Simulation summary

We ran r2SCAN+D4 on AuF2 [Cmce, no. 64] (+2% uniaxial strain along [001]) and found that its average volume per atom is 15.2 Å3/atom.
When Ti6AgAu [Pm-3, no. 200] is calculated with HSE06 hybrid DFT, the average volume per atom is 16.5 Å3/atom.
When Cu2HgSiSe2Te2 [Fmm2] is calculated with GGA-PBEsol, the average volume per atom is 24.6 Å3/atom.
We ran HSE06 hybrid DFT on TiRuPtAl [I-4m2, no. 119] and found that its average volume per atom is 14.2 Å3/atom.
When Hg5SSeTe3 [R3m] (+2% uniaxial strain along [0001]) is calculated with DFT-LDA, the average volume per atom is 31.1 Å3/atom.
Experiment gives Ba2MnO3 (Cc) a volume of 17.88 Å³/atom (diffraction). When Ba2MnO3 [Immm, no. 71] is calculated with r2SCAN+rVV10, the average volume per atom is 16.9 Å3/atom.
Measurements on unstrained Sc2Si2O7 (C2/m) find a volume of 11.47 Å³/atom (diffraction). We ran MS1 on thortveitite (Sc2Si2O7) (+2.4% biaxial strain in the (001) plane) and found that its average volume per atom is 12.0 Å3/atom.
We ran r2SCAN meta-GGA on Zr4AgCu [Cmmm] and found that its average volume per atom is 20.4 Å3/atom.
Measurements on unstrained Al (Fm-3m) find a volume of 16.60 Å³/atom (diffraction). When hcp Al [P63/mmc] (+1.6% uniaxial strain along [0001]) is calculated with HSE06 hybrid DFT, the average volume per atom is 16.6 Å3/atom.
We ran r2SCAN+SOC on SrCu [R-3m, no. 166] (-3% uniaxial strain along [0001]) and found that its average volume per atom is 30.5 Å3/atom.
When Al4BiAsSb2 [R3m, no. 160] is calculated with GGA-PBEsol, the average volume per atom is 28.2 Å3/atom.
We ran DFT-LDA on AlB3As4 [R3m, no. 160] (at 4 GPa) and found that its average volume per atom is 14.8 Å3/atom.
When CsHO [Cmc2_1, no. 36] (+1.5% biaxial strain in the (001) plane) is calculated with r2SCAN+D3(BJ), the average volume per atom is 18.4 Å3/atom.
When CuAgCoBr4 [I-4, no. 82] (+3% uniaxial strain along [110]) is calculated with PBE0, the average volume per atom is 29.7 Å3/atom.
When SrAu2O2 [I4_1/amd, no. 141] is calculated with r2SCAN meta-GGA, the average volume per atom is 17.5 Å3/atom.
We ran PET-OMat-S (machine-learned potential) on Mo2BGa [P6_3/mmc, no. 194] and found that its average volume per atom is 13.8 Å3/atom.